With HSE, we obtain for Na$_2$SnZrSeS$_3$ in No. 6 an E$_f$ of -1.3 eV atom⁻¹.

Calculations on Sn2O3 in C2/m (+2% biaxial strain in the (001) plane) with LDA yield a calculated VBM–CBM gap of 1.2 eV.

Calculations on AuPd3 in I4/mmm with r²SCAN yield a calculated VBM–CBM gap of 0.0 eV.

Calculations on wolframite-type nickel molybdate in No. 13 (biaxially strained by +2% in the (010) plane) with HSE12s (remark: not the ground state) yield a net spin moment of 0.3 Bohr magnetons per atom.

With PET-OMat-S (machine-learned potential), we obtain for Sr$_4$PtPd in No. 12 an E$_f$ of -0.5 eV atom⁻¹.

With rVV10, we obtain for ZrTiSe$_4$ in No. 10 ([010] axis strained by -3%, remaining dimensions unchanged) an average nearest-neighbor distance of 2.614 angstrom, a minimum distance from Se to its nearest neighbors of 2.589 angstrom and a maximum first-shell bond length around selenium of 2.702 angstrom.

With r²SCAN, we obtain for zinc-blende SiGe in F-43m (+0.75% uniaxial strain along [110]) a calculated lowest direct bandgap of 2.044 eV.

With BLYP, we obtain for zirconium monogermanide (ZrGe) in No. 62 a density of states within about 0.2 eV of the Fermi energy of 0.266 states/eV per atom.

With HSE, we obtain for CsK$_3$AuCl$_3$ in No. 221 a mean atomic volume of 38 A^3/atom.

Calculations on LaCuO$_3$ in No. 40 with revPBE0 (remark: without LO-TO splitting) yield a highest-frequency Γ mode without LO–TO splitting of 672 1/cm.

With optB88-vdW, we obtain for Cu$_2$GeO$_3$ in No. 9 (remark: doubtful: the gap is so narrow that the bands may be crossed or inverted) a calculated VBM–CBM gap of 0.1 eV.

Calculations on ScSb3Se4Te2 in Pm with PET-OMat-S+D3(BJ) (machine-learned potential) yield an E$_f$ of -0.5 eV atom⁻¹.

Calculations on coesite (silica) (biaxially strained by -0.5% in the (010) plane) with GGA-PBEsol (remark: without LO-TO splitting) yield a highest-frequency Γ mode without LO–TO splitting of 1199 1/cm. Experiment gives unstrained SiO2 (rutile (stishovite), P42/mnm) a highest zone-centre phonon of 967 cm⁻¹ (Raman scattering).

Calculations on orthorhombic cadmium diphosphide (-1.5% uniaxial strain parallel to [010]) with PBEsol+D3(BJ) yield a strain energy E$_s$ of 0.947 meV per atom and a σ (uniaxial, tension positive) of -0.841 GPa.

With GGA-PBEsol, we obtain for D019 MoCo$_3$ in No. 194 a mean atomic volume of 11 A^3/atom. In the lab, it shows a volume of 11.69 Å³/atom (diffraction).

With r²SCAN, we obtain for magnesium tantalate (MgTa$_2$O$_6$) in No. 44 a mean atomic volume of 12 A^3/atom. In the lab, MgTa2O6 (P42/mnm) shows a volume of 11.38 Å³/atom (diffraction).